Within HSE, FeSi-type RuSi (space group P213, cubic) (remark: doubtful: the step to a band edge, which was taken from another method's bands, may not hold here) is found to have a calculated band gap of 0.7 eV. Experimentally, it has a band gap of 0.31 eV (activated resistivity).
Within GGA-PBEsol, δ-WC is found to have a lowest optical phonon at the zone centre (negative if imaginary) of 591.4 cm⁻¹, a resistivity from phonons at 300 K (in the basal plane) of 11.13 μΩ cm, a resistivity from phonons at 300 K (along c) of 11.19 μΩ cm, an electron-phonon coupling constant λ of 0.155 and an electrons' mean free path at 300 K of 25.14 nm. When WC (P-6m2) is measured, the resistivity is 19.2 μΩ cm (printed as conductivity) and the resistivity is 20 μΩ cm (298 K).